cubic ZrBaO₃ by HSE06 -> calculated E_g (direct) 4.98 eV [measured: smallest direct gap 4.89 eV (cubic perovskite, UV-visible transmittance)]
HfO2: monoclinic HfO2 with 3 O added, in charge state −2, structure bbebb6 by PBEsol -> energy change from the start -0.39 eV
C15 Ir₂Sr by PBE -> net spin moment 0.00 Bohr magnetons per atom
Ru₃CaB₂ (space group P6/mmm, hexagonal) by PBEsol -> cell volume per atom 12.9 A^3/atom
Al₃YC₃ (space group P6₃/mmc, hexagonal) by r2SCAN -> net spin moment 0.00 Bohr magnetons per atom
delafossite AlCuO₂ (space group R3̄m, rhombohedral) by r2SCAN -> crystal density 5.15 g/cm3, ΔE vs. competing phases -30 meV atom⁻¹, E_coh 5.58 eV atom⁻¹ [measured: density 5.104 g/cm³ (rhombohedral, X-ray)]
RhLaGe₂ (001) surface (space group Cmcm, orthorhombic) by r2SCAN -> surface formation energy 1.12 J m⁻²
TiLaKO₄ (space group P4/nmm, tetragonal) by HSE06 -> calculated energy band gap 4.12 eV [measured: band gap 4.09 eV (powder)]
CsCu3O2 (space group P-3m1), (0001) surface by r²SCAN+rVV10 -> surface formation energy 0.39 J m⁻²
ZnCu₂SiS₄ (space group Pnma, orthorhombic) by HSE06 -> calculated energy band gap 2.57 eV [measured: ZnCu2SiS4 (orthorhombic, wurtzite-derived, Pmn21): band gap 3.04 eV]
Al₂Ca₃P₄ (space group C2/c, monoclinic), interstitial H atom by r²SCAN, against HSE06's band edges -> donor level below the CBM 0.79 eV, acceptor charge transition level referenced to the VBM 1.14 eV, ionisation energy of the defect's deepest level with respect to the closer band edge 0.79 eV
Mg₂CaSb₂ (space group P3̄m1, trigonal) by HSE06 -> calculated energy band gap 1.34 eV
orthorhombic ScLaO₃ by NEVPT2 -> energy of the ⁴T2 crystal-field band of trivalent chromium 2.11 eV, Cr³⁺ ⁴T1(F) band energy 3.13 eV
Mn₂LiO₄ (space group P2/m, monoclinic) by r²SCAN+U -> calculated E_g (direct) 1.55 eV [measured: Mn2LiO4 (Fd-3m): band gap 1.2 eV]
Ti₃As₂S₆ (0001) surface (space group R3̄m, rhombohedral) by r²SCAN+rVV10 -> surface formation energy 0.18 J m⁻²
RbBr₂F (space group P4/nmm, tetragonal) by r2SCAN -> net spin moment 0.00 Bohr magnetons per atom
Au₃P₂ (space group P6/mmm, hexagonal) by r2SCAN -> crystal density 8.10 g/cm3, ΔE vs. competing phases 410 meV atom⁻¹, E_coh 3.13 eV atom⁻¹, density of states at the Fermi energy 0.29 per eV per atom
Sn₂Th (space group Cmcm, orthorhombic) by PBE -> net spin moment 0.00 Bohr magnetons per atom
Pd₇Rh₆La₄ (space group Im3̄m, cubic) by r2SCAN -> crystal density 10.14 g/cm3, ΔE vs. competing phases 138 meV atom⁻¹, E_coh 5.06 eV atom⁻¹, density of states at the Fermi energy 0.94 per eV per atom
α-CrCdO₄ (010) surface, non-spin-polarized by r²SCAN+rVV10 -> surface formation energy 0.67 J m⁻²
inverse perovskite SrLiH₃ by r2SCAN -> cell volume per atom 10.9 A^3/atom
Na₃YO₄H₂ (space group R3̄m, rhombohedral) by r2SCAN -> E_f -2.01 eV atom⁻¹
Al₉Sr₅ (0001) surface (space group R3̄m, rhombohedral), alternative slab cut by PBE -> surface formation energy 0.61 J m⁻²
NbTiN₂ (space group R3̄m, rhombohedral) by r2SCAN -> crystal density 6.94 g/cm3, ΔE vs. competing phases 99 meV atom⁻¹, E_coh 6.71 eV atom⁻¹, density of states at the Fermi energy 0.41 per eV per atom